DFT results

Crystal & Symmetry & Case & Method & Remark & Result & experimental value \\
\hline
Hf$_{3}$Fe$_{2}$Ni & P4/mmm & Pt$_{Ni}$ center, site fraction 1/4 & AM05 & doubtful: the average over energy may be far from the value at the Fermi level itself, and can even change the other way & density of states within about 0.4 eV of the Fermi level 0.824 states/eV per atom & - \\
Th3P4-type Np$_{3}$As$_{4}$ & I-43d & Ti$_{Np}$ center, 16.7% Ti doping & PBEsol & - & lattice constant a 8.251 Å; mean distance from the doped site to its 8 nearest neighbours 2.760 Å; change in volume per atom -3.646 % & - \\
(311)-oriented Cu$_{3}$Ge surface & Pm-3m & film thickness 4.4 Å & HSE06 & doubtful: it includes the strain energy of another functional's geometry & surface energy 1.05 J/m2 & - \\
AgTlGeF6 & P312 & O substituting for F, 5.56% O & HSE12 & doubtful & calculated widest gap near the Fermi level 2.989 eV & - \\
HfNbAg2Ge4 & Imma & - & r²SCAN+D3(BJ)-ATM & doubtful: it includes the strain energy of another functional's geometry & formation energy -0.24 eV/atom & - \\
Ca2Rh3NiGa4 & P-4m2 & neutral Rh-on-Ga antisite (site 3 of 3), 30-atom cell & r²SCAN & - & mean outward shift of the defect site's first shell of neighbours -0.036 Å; largest shift of a host atom 0.223 Å & - \\
WCl$_{2}$Br$_{2}$ & #71 & neutral antisite tungsten on the bromine sublattice (site 1 of 2), supercell size: 30 atoms & LDA & doubtful & calculated widest gap near the Fermi level 0.300 eV & - \\
HfSn2Pt2S10 & P3m1 & neutral Cu interstitial, 45-atom cell, from the pure elements & PET-OMat-S (machine-learned potential) & doubtful: it includes the strain energy of another functional's geometry & formation energy 0.26 eV & - \\
ZrSnS$_{4}$ & C2/m & sheet, 2-layer slab & LDA & - & electron effective mass 0.66 m_e & - \\
CdHg6Te7 & P1 & neutral Hg vacancy (site 2 of 6), 28-atom cell, from the pure elements & AM05 & doubtful: it includes the strain energy of another functional's geometry & formation energy 1.61 eV & - \\
double perovskite MgLa$_{2}$TiO$_{6}$ & - & Y$_{La}$ center, site fraction 1/8 & r²SCANh & doubtful: the cell isn't fully relaxed & calculated widest gap near the Fermi level 4.662 eV; calculated gap between filled and empty levels 4.662 eV & - \\
(100)-oriented CdZn$_{2}$SSe$_{2}$ surface & I-4m2 & film thickness 8.0 Å & HSE06 & - & calculated band gap 2.55 eV & - \\
(100)-oriented MgCdO$_{2}$ surface & Pmmn & film thickness 9.4 Å & PBEsol & - & calculated band gap 0.25 eV & - \\
(10-10)-oriented YbCuBi surface & P6$_{3}$mc & film thickness 4.0 Å & r²SCAN & doubtful & ionization potential 3.54 eV & - \\
Hf$_{4}$Bi$_{7}$Sb & I-42m & - & HSE12s+SOC & - & energy of mixing from HfSb2 and HfBi2 in the P4/nmm structure -3.590 meV/atom & - \\
TaS$_{2}$H & R3m & - & rev-vdW-DF2 & - & electron effective mass 0.66 m_e & - \\
La2Ru3RhGe4 & P-4m2 & neutral La interstitial, 30-atom cell & r²SCAN+SOC & - & density of states within about 0.4 eV of the Fermi level 0.429 states/eV per atom & - \\
(101)-oriented Ta$_{5}$Rh$_{4}$Pt surface & P4/mmm & film thickness 5.6 Å & PBEsol & - & work function 4.35 eV & - \\
orthorhombic LuFeO3 & Pnma & - & HSE06 & - & largest spin moment on one atom 4.181 μB & LuFeO3 (P63cm): ordered moment = 2.84 μB (for Fe, 6 K, neutron diffraction) \\
Cs$_{3}$GaP$_{2}$ & P2$_{1}$/c & Cd$_{Ga}$ center (site 1 of 2), site fraction 1/8 & AM05 & doubtful: it includes the strain energy of another functional's geometry & substitution energy 1.30 eV & - \\
Ga$_{5}$N$_{3}$As$_{2}$ & C2 & - & HSE06 & - & calculated band gap 1.50 eV & - \\
Mg$_{4}$SeTe$_{3}$ & R3m & Br$_{Se}$ center, site fraction 1/4 & AM05 & doubtful & net spin moment of the cell 0.184 μB; largest spin moment on one atom 0.024 μB & - \\
Y$_{6}$GaBi$_{2}$ & P31m & - & r²SCAN+SOC & - & density of states within about 0.4 eV of the Fermi level 1.244 states/eV per atom & - \\
(11-20)-oriented SnGe$_{3}$C$_{2}$ surface & P3m1 & film thickness 3.6 Å & HSE06 & - & ionization potential 4.98 eV & - \\
SrMg3Cu & P21/m & neutral Cu vacancy, 60-atom cell & BLYP & - & density of states within about 0.4 eV of the Fermi level 0.546 states/eV per atom & - \\
(10-11)-oriented ScCo$_{6}$Ge$_{6}$ surface & P6/mmm & film thickness 3.8 Å & HISS & - & calculated band gap 0.00 eV & - \\
Sr$_{2}$MgAg$_{3}$Al$_{4}$ & P-4m2 & Ag$_{i}^{0}$ center, 30-atom supercell & r²SCAN & - & density of states within about 0.4 eV of the Fermi level 0.464 states/eV per atom & - \\
HfZr$_{3}$N$_{2}$ & Amm2 & O$_{N}$ center (next to 1 Hf and 5 Zr), site fraction 1/8 & r²SCAN & - & density of states within about 0.4 eV of the Fermi level 0.432 states/eV per atom & - \\
CuCd$_{2}$GaTe$_{4}$ & I-42m & Zn$_{Cd}$ center, site fraction 1/8 & HSE06 & - & calculated widest gap near the Fermi level 1.375 eV; calculated gap between filled and empty levels 1.375 eV & - \\
VRu$_{4}$Ge$_{3}$ & I4/mmm & Vac$_{Ru}^{0}$ center, 32-atom supercell & PBEsol+DMFT & - & largest lasting moment of a d shell in the paramagnet 0.616 μB; largest instantaneous moment of a d shell 1.816 μB & - \\
(0001)-oriented RhAl$_{3}$ surface & P6$_{3}$/mmc & film thickness 11.6 Å & BLYP & doubtful: it includes the strain energy of another functional's geometry & surface energy 0.78 J/m2 & - \\
Al$_{8}$Si & I4/mmm & - & PBEsol & - & bulk modulus 83 GPa & - \\